Computed values

compound; space group; case; functional; remark; theoretical energy gap [eV]; lab value
tetragonal VTiN; P4/nmm; -; HISS; -; 0.0; -
rhombohedral MgPb4S5; R-3m; -; HSE06; -; 0.8; -
zinc-blende ZnTe; -; +1.5% uniaxial strain along [111]; rMS-RPBEl; -; 1.3; unstrained ZnTe (F-43m): band gap = 2.26 eV
vacancy-ordered double perovskite SnCs2Br6; -; -; RS-DDH; -; 3.5; -
Pb4CdS3Se2; I4mm; -; HISS; -; 1.0; -
trigonal CoSrO6Br; P312; +0.5% uniaxial strain along [0001]; DD-RSH-CAM; -; 4.7; -
monoclinic SrSe4; C2/c; -; HISS; doubtful: this method may have relaxed the cell to another structure than the given one; 2.1; -
monoclinic Cl; P2_1/c; -; HSE06+D3; doubtful: it relaxed to a cell whose proportions differ from the given one's by over 8%; 4.4; -
Nb10SnPb; C2/m; -; HSEsol; -; 0.0; -
cubic Ga4P3Sb; P-43m; -; vdW-DF3-opt2; -; 0.3; -
Cu4Zn2SiGeSe5S3; P1; -; evGW0@r²SCAN; -; 1.4; -
cubic HgTe; F-43m; -; optPBE-vdW; -; 0.0; band gap = 0.0 eV (300 K)